Computed values

| compound | symmetry | experiment | functional | volume [Å³ per atom] |
|---|---|---|---|---|
| PtS2 | P-3m1 | volume 18.26 Å³/atom (diffraction) | HSE06+D3 | 17 |
| tetragonal Mo₆Nb₈O₇ | P4/mmm, No. 123 | - | HSEsol | 13 |
| orthorhombic InZn₂PS₂ | Cmc2₁, No. 36 | - | r2SCAN+rVV10 | 21 |
| VMo2C2 | R-3m | - | r²SCAN | 11 |
| Pt3Bi2S2 | I213 | volume 21.25 Å³/atom (diffraction) | r²SCAN | 22 |
| monoclinic GaMgSiAs₃ | Cc, No. 9 | - | r2SCAN+rVV10 | 23 |
| tetragonal Ta₂N | P4₂/mnm, No. 136 | - | r²SCAN | 14 |
| cubic SbBr₄ | Fd3̄m, No. 227 | - | r2SCAN+rVV10 | 34 |